formula	space group	theory	remark	isotropic shear modulus [GPa]	Young's modulus of a randomly oriented polycrystal [GPa]	isotropic Poisson ratio ν	single-crystal elastic constant C11 [GPa]	single-crystal elastic constant C12 [GPa]	single-crystal elastic constant C13 [GPa]	experimental value
rock-salt strontium selenide	Fm-3m, cubic	rev-vdW-DF2	-	29.2	71.8	0.230	106	13.5	13.5	-
zinc-blende boron phosphide	F-43m, cubic	optB86b-vdW	-	162	364	0.128	339	75.2	75.2	shear modulus 136 GPa, Young's modulus 362 GPa (polycrystal, nanoindentation), Poisson's ratio 0.19, C11 315 GPa (293 K), C12 100 GPa (293 K)
geikielite (MgTiO3)	R-3	r2SCANh	-	98.3	250	0.274	356	150	93.5	-
C15 TaV2	Fd-3m, cubic	SCAN	-	28.3	81.2	0.436	256	191	191	shear modulus 47.8 GPa (10 K, resonant ultrasound spectroscopy), Poisson's ratio 0.375 (300 K, resonant ultrasound spectroscopy); TaV2 (alloy, Im-3m): Young's modulus 143.8 GPa (295 K, resonant ultrasound spectroscopy)
NiSO4·H2O	C2/c	HSE06+D3	D3 may have made this false; near a switch in D3	35.7	91.6	0.283	173	72.9	40.6	-
GdAl2	Fd-3m, cubic	r2SCAN+D4	-	70.4	165	0.171	182	34.5	34.5	C11 161 GPa, C12 34.92 GPa (4 K, measured elastic constants)
ZnTe (zinc telluride)	F-43m, cubic	rev-vdW-DF2	-	22.2	57.4	0.290	64.7	36.0	36.0	shear modulus 23 GPa (polycrystal, 298 K), Young's modulus 64 GPa (zincblende, isotropic polycrystal average), Poisson's ratio 0.3, C11 71.1 GPa (B3, single crystal, 295 K), C12 40.8 GPa (zincblende, 298 K)
Mg48Si34O85(OH)62	Pm	PBE+D3	it relaxed far from the starting structure	39.3	98.4	0.253	97.7	16.4	18.8	-